DFT results

PbGe₂Si₇ (R3m)
functional: GFN1-xTB (tight binding)
remark: without LO-TO splitting
highest phonon wavenumber at q = 0 (without LO–TO splitting): 455 cm-1

Y₂ZnO₄ (R3m)
functional: MACE-MPA-0 (machine-learned potential)
remark: without LO-TO splitting
highest phonon wavenumber at q = 0 (without LO–TO splitting): 576 cm-1

chalcopyrite LiInTe₂
functional: PBE
remark: without LO-TO splitting
highest phonon wavenumber at q = 0 (without LO–TO splitting): 310 cm-1

ordered AlTe₀.₂₅Se₀.₅S₀.₂₅ (P3m1), lattice parameters set to Ga₄TeSe₂S values
functional: PBE+D3(BJ)
remark: without LO-TO splitting
highest phonon wavenumber at q = 0 (without LO–TO splitting): 458 cm-1

hexagonal HfB₂
functional: PW91
remark: without LO-TO splitting
highest phonon wavenumber at q = 0 (without LO–TO splitting): 805 cm-1

ordered ZnS₀.₅Se₀.₅ (R3m)
functional: PBEsol
remark: without LO-TO splitting
highest phonon wavenumber at q = 0 (without LO–TO splitting): 301 cm-1

AgNiAsCl (R3m)
functional: PET-OMat-S (machine-learned potential)
remark: without LO-TO splitting
highest phonon wavenumber at q = 0 (without LO–TO splitting): 247 cm-1

ordered Cd₀.₅Zn₀.₅Se₀.₅Te₀.₅ (R3m)
functional: LDA
remark: without LO-TO splitting
highest phonon wavenumber at q = 0 (without LO–TO splitting): 218 cm-1

ordered Hf₀.₄Zr₀.₆S₂ (I4/mmm)
functional: MACE-MPA-0 (machine-learned potential)
remark: without LO-TO splitting
highest phonon wavenumber at q = 0 (without LO–TO splitting): 289 cm-1

SnSi3 (Fmm2), +5.4% shear strain between [100] and [001]
functional: PET-MAD-S 1.6 (machine-learned potential)
remark: without LO-TO splitting
highest phonon wavenumber at q = 0 (without LO–TO splitting): 462 cm-1

NiMo (P4/mmm)
functional: PBEsol
remark: without LO-TO splitting
highest phonon wavenumber at q = 0 (without LO–TO splitting): 245 cm-1

WPCl, sheet, +2% in-plane biaxial strain
functional: PET-OMAD-S (machine-learned potential)
remark: without LO-TO splitting
highest phonon wavenumber at q = 0 (without LO–TO splitting): 380 cm-1

rock-salt ZnO (Fm-3m), +0.5% biaxial strain in the (001) plane
functional: PET-MAD-S 1.6+D3(BJ) (machine-learned potential)
remark: without LO-TO splitting
highest phonon wavenumber at q = 0 (without LO–TO splitting): 289 cm-1
experimental value: ZnO (P63mc): highest zone-centre phonon 552 cm⁻¹ (the silent B1 mode, at 10 K, by inelastic neutron scattering, on a single crystal)

SrCd2Ag (P4/mmm)
functional: PBEsol
remark: without LO-TO splitting
highest phonon wavenumber at q = 0 (without LO–TO splitting): 118 cm-1

TiMoS₃Se (P3m1)
functional: GFN1-xTB (tight binding)
remark: doubtful: it relaxed to a cell whose proportions differ from the given one's by over 8%; without LO-TO splitting
highest phonon wavenumber at q = 0 (without LO–TO splitting): 359 cm-1

ZrMoN₂ (C2/m)
functional: PET-MAD-S 1.6 (machine-learned potential)
remark: without LO-TO splitting
highest phonon wavenumber at q = 0 (without LO–TO splitting): 606 cm-1

Mg₂ZnO₃ (Immm), (010) biaxial strain, ε = -1%
functional: PBE
remark: without LO-TO splitting
highest phonon wavenumber at q = 0 (without LO–TO splitting): 492 cm-1

LaOCl (P4/nmm), lattice parameters set to YOCl values
functional: r²SCAN
remark: without LO-TO splitting
highest phonon wavenumber at q = 0 (without LO–TO splitting): 526 cm-1

In₄Ga₂NSb₅ (P3m1)
functional: PET-OMAD-S (machine-learned potential)
remark: without LO-TO splitting
highest phonon wavenumber at q = 0 (without LO–TO splitting): 565 cm-1

SrMgSe₂ (R-3m), -2.25% (0001) biaxial strain, out-of-plane dimension fixed
functional: PBEsol
remark: without LO-TO splitting
highest phonon wavenumber at q = 0 (without LO–TO splitting): 267 cm-1

Cu₃Al (P4/mmm), under uniaxial strain of -1.5% in the [001] direction
functional: PBE
remark: without LO-TO splitting
highest phonon wavenumber at q = 0 (without LO–TO splitting): 282 cm-1

Ca₂SnZrO₆ (Fm-3m)
functional: MACE-MPA-0 (machine-learned potential)
remark: without LO-TO splitting
highest phonon wavenumber at q = 0 (without LO–TO splitting): 824 cm-1

TiTaSi₂ (P-6m2), under uniaxial strain of +1.2% in the [001] direction
functional: PBEsol
remark: without LO-TO splitting
highest phonon wavenumber at q = 0 (without LO–TO splitting): 416 cm-1

PtAl (Pm-3m), lattice parameters set to CoAl values
functional: EAM (force field)
remark: without LO-TO splitting
highest phonon wavenumber at q = 0 (without LO–TO splitting): 277 cm-1

ordered PbHf₀.₅Ti₀.₅O₃ (Fm-3m)
functional: SevenNet-0 (machine-learned potential)
remark: without LO-TO splitting
highest phonon wavenumber at q = 0 (without LO–TO splitting): 797 cm-1

rock-salt VC, at a pressure of 15 GPa
functional: LDA
remark: without LO-TO splitting
highest phonon wavenumber at q = 0 (without LO–TO splitting): 622 cm-1

ordered In₀.₅Ga₀.₅Se (R3m), +3% (0001) biaxial strain, out-of-plane dimension fixed
functional: PET-OMat-S+D3(BJ) (machine-learned potential)
remark: without LO-TO splitting
highest phonon wavenumber at q = 0 (without LO–TO splitting): 247 cm-1

YYbAl₂O₆ (P-3m1)
functional: PBEsol
remark: without LO-TO splitting
highest phonon wavenumber at q = 0 (without LO–TO splitting): 844 cm-1

CrNO4 (Cmcm)
functional: SevenNet-0 (machine-learned potential)
remark: doubtful: it relaxed to a cell whose proportions differ from the given one's by over 8%; without LO-TO splitting
highest phonon wavenumber at q = 0 (without LO–TO splitting): 1491 cm-1

In₂AlAs₂Sb (P3m1), (0001) biaxial strain, ε = -1.6%
functional: MACE-MPA-0 (machine-learned potential)
remark: without LO-TO splitting
highest phonon wavenumber at q = 0 (without LO–TO splitting): 324 cm-1

IrSi (Pm-3m), lattice parameters set to CoSi values
functional: SCAN
remark: without LO-TO splitting
highest phonon wavenumber at q = 0 (without LO–TO splitting): 402 cm-1

ordered In₀.₂₅Ga₀.₇₅Se₀.₅S₀.₅ (P3m1)
functional: PBE+D3(BJ)
remark: without LO-TO splitting
highest phonon wavenumber at q = 0 (without LO–TO splitting): 330 cm-1